1. LaLuSe3 in P21/m: r2SCAN harmonic average of the effective mass of holes over crystal directions 0.680 m₀
2. orthorhombic NiGe in Pnma, +1.6% uniaxial strain along [100]: PET-MAD-S 1.6 (machine-learned potential) V/N 13.3 Å³ per atom [experimental value: unstrained NiGe (Pnma): volume 13.40 Å³/atom (diffraction)]
3. magnesium germanium nitride (MgGeN2) in No. 156, biaxial ε∥ = -2.25%, (0001) plane: LDA energy relative to the unstrained structure 12.95 meV/atom, average in-plane stress (tensile positive) -8.359 GPa
4. AgCuHgI4 in No. 16, biaxial ε∥ = -1%, (001) plane: PBE V/N 37.3 Å³ per atom